Computed values

We ran DFT-r2SCAN on MgLaLuO4 [I4mm] and found that its volume is 12.6 Å³ per atom.
We ran DFT-PBEsol on NaBiS2 [R-3m] (+2.25% biaxial strain in the (0001) plane) and found that its volume is 24.0 Å³ per atom.
When In4P2AsSb [Pmm2] is calculated with SevenNet-l3i5 (machine-learned potential), the bulk modulus is 47 GPa.
We ran DFT-PBEsol on Ti3Ni3Ga2B [Amm2] (+2% biaxial strain in the (001) plane) and found that its density of states within about 0.2 eV of the Fermi level is 0.804 states/eV per atom, its energy relative to the unstrained cell is 5.976 meV/atom and its mean in-plane stress, positive in tension is 3.791 GPa.
We ran DFT-PBEsol on Ti3CN2 [P-3m1] (+1.6% biaxial strain in the (0001) plane) and found that its density of states within about 0.2 eV of the Fermi level is 0.383 states/eV per atom, its energy relative to the unstrained cell is 8.532 meV/atom and its mean in-plane stress, positive in tension is 9.134 GPa.
When Ta3N5 [Imm2] (+1.5% biaxial strain in the (001) plane) is calculated with DFT-PBEsol, the mean electron effective mass is 0.42 electron masses.
We ran DFT-HSE06 on a two-dimensional crystal of vanadium disulfide (VS2) and found that its calculated band gap is 0.98 eV.
We ran DFT-PBEsol on Eu2HgBi [Fm-3m] (remark: doubtful) and found that its density of states within about 0.2 eV of the Fermi level is 0.880 states/eV per atom and its spin polarisation near the Fermi level is 48.61 %.
We ran DFT-PBEsol on ordered W0.5Mo0.5N [P3m1] (+3% biaxial strain in the (0001) plane) and found that its volume is 10.3 Å³ per atom.
We ran TPSS on GeSi2N4 [P21/m] (+1% biaxial strain in the (010) plane) and found that its calculated band gap is 3.67 eV.
We ran PET-OMat-S (machine-learned potential) on ordered NiGe0.5Si0.5 [P2_1] and found that its formation energy is -0.26 eV per atom.
We ran DFT-PBE on Pb3Sn3STe5 [Pmmm] and found that its formation energy is -0.34 eV per atom.
We ran DFT (LDA) on MgMnS2 [C2/m] (+2.25% shear strain between [001] and [010]) and found that its net magnetic moment is 0.00 μB per atom.
We ran DFT-PBE on Mg3SnGe2Si2N8 [P1] and found that its calculated smallest direct gap is 1.954 eV.
When potassium lutetium sulfide (KLuS2) [R-3m] (+3% biaxial strain in the (10-10) plane, other dimensions held) is calculated with DFT-r2SCAN, the mean distance to the nearest neighbour is 2.844 Å, the shortest distance from K to its first shell of neighbours is 3.236 Å and the longest distance from K to its first shell of neighbours is 3.280 Å.
We ran MACE-MPA-0 (machine-learned potential) on Zr2HfN3 [P-3m1] (on the lattice of Zr2TiN3) and found that its bulk modulus is 365 GPa.
When ordered MnSe0.5Te0.5 [P3m1] is calculated with MACE-MPA-0 (machine-learned potential) (remark: not the ground state), the shear modulus (Hill average) is 13.72 GPa, the Young's modulus (Hill average) is 36.81 GPa, the elastic constant C11 is 57.56 GPa, the elastic constant C12 is 28.49 GPa, the elastic constant C13 is 27.17 GPa and the elastic constant C33 is 66.95 GPa.
When AgAl3 [Pm-3m] is calculated with DFT (LDA), the density of states within about 0.2 eV of the Fermi level is 0.338 states/eV per atom and the mean Fermi velocity is 12.93 10⁵ m/s.
We ran rev-vdW-DF2 on Sn3GeO4 [Cm] and found that its lattice constant a is 5.046 Å, its lattice constant b is 4.605 Å, its lattice constant c is 23.77 Å, its density is 5.926 g/cm³, its mean distance to the nearest neighbour is 2.107 Å and its β of the conventional cell is 90.90 °.
When Mn7ZnO12 [R-3] is calculated with PBE+U, the lattice constant a is 10.63 Å and the lattice constant c is 6.380 Å.
When antimony (Sb) [Pm-3m] is calculated with DFT-PBEsol, the volume is 28.7 Å³ per atom. Measurements on it find a volume of 31.55 Å³/atom (diffraction).
We ran DFT (LDA) on CrCuSeTe [P3m1] (+1.6% uniaxial strain along [0001], other dimensions held) and found that its density of states within about 0.2 eV of the Fermi level is 0.266 states/eV per atom, its mean Fermi velocity is 3.301 10⁵ m/s, its spin polarisation near the Fermi level is 68.97 % and its largest spin moment on one atom is 3.231 μB.
We ran DFT-PBEsol on Co2PtNiAl4 [P4/mmm] and found that its lattice constant a is 2.814 Å, its lattice constant c is 12.26 Å, its density is 8.199 g/cm³ and its mean distance to the nearest neighbour is 2.484 Å.
We ran revPBE on Mo3Zr2N5 [R-3m] and found that its density of states within about 0.2 eV of the Fermi level is 0.488 states/eV per atom.